Simulation summary

Cs2PtI6 (Fm-3m)
functional: r²SCAN+rVV10
volume: 40 Å³/atom
observed: volume 40.73 Å³/atom (diffraction)

TlGeI2Cl (Pc)
functional: HSE06 with spin-orbit coupling
band gap with spin-orbit coupling in HSE06: 1.41 eV
spin splitting at the valence edge in HSE06: 2 meV
Rashba coefficient of the valence edge in HSE06: 0.21 eV Å
share of the valence edge's spins on one axis in HSE06: 61 %
overall share of the valence edge's spins on one axis in HSE06: 61 %
spin splitting at the conduction edge in HSE06: 88 meV

AlI3 (P21/c)
functional: r²SCAN+rVV10
volume: 41 Å³/atom
observed: volume 41.17 Å³/atom (diffraction)

Ca2NbN3 (Cmc21)
functional: r²SCAN+rVV10
density: 4.22 g/cm³
energy above competing phases: 49 meV/atom
cohesive energy: 5.68 eV/atom

ordered Ge1.5Si0.5SF3 (P31m)
functional: r²SCAN
formation energy: -1.9 eV/atom

LiZrTeSe (P3m1)
functional: HSE
density: 5.70 g/cm³

NaAuTe (P21/m)
functional: HSE06 with spin-orbit coupling
theoretical band gap: 1.9 eV

Na5CN2 (R-3m)
functional: r²SCAN
volume: 24 Å³/atom

PaO2Br (Cmcm)
functional: r²SCAN+rVV10
highest vibration at Γ, without the longitudinal shift: 591 cm⁻¹
strongest Raman line between 120 and 400 cm⁻¹: 172 cm⁻¹
scattering efficiency of the strongest Raman line between 120 and 400 cm⁻¹: 236.9 10⁻⁹ per cm and steradian
scattering efficiency of all the Raman lines between 120 and 400 cm⁻¹, longitudinal ones aside: 370.9 10⁻⁹ per cm and steradian
share of the strongest Raman line between 120 and 400 cm⁻¹ in the spectrum's area: 20 %

SnClF (Pnma)
functional: r²SCAN+rVV10
volume: 22 Å³/atom
observed: volume 22.59 Å³/atom (diffraction)

ZrSb (Cmcm)
functional: r²SCAN+rVV10
formation energy: -0.8 eV/atom

PbNbS2 (P63/mmc)
functional: PBEsol, quasi-harmonic to first order
thermal expansion along c at 300 K by PBEsol: 10.3 10⁻⁶/K

Ca2WO5 (C2/c)
functional: r²SCAN, of the electrons alone, at long wavelengths
refractive index: 2.047
birefringence: 0.038

GaSnO(BO3) (Pmn21)
functional: r²SCAN+rVV10
density: 4.96 g/cm³
energy above competing phases: 138 meV/atom
cohesive energy: 5.46 eV/atom

RbBr3 (Pnma)
functional: r²SCAN+rVV10
density: 3.97 g/cm³
energy above competing phases: -47 meV/atom
cohesive energy: 2.38 eV/atom

RbB6 (Pm-3m)
functional: r²SCAN
highest zone-centre line's slope with pressure: 12.01 cm⁻¹ per GPa
highest zone-centre line's Grüneisen parameter: 1.44
highest Raman-active line's slope with pressure: 12.01 cm⁻¹ per GPa
least Grüneisen parameter of a zone-centre line above 50 cm⁻¹: -0.02
bulk modulus under hydrostatic pressure: 139 GPa
highest vibration at Γ, without the longitudinal shift: 1156 cm⁻¹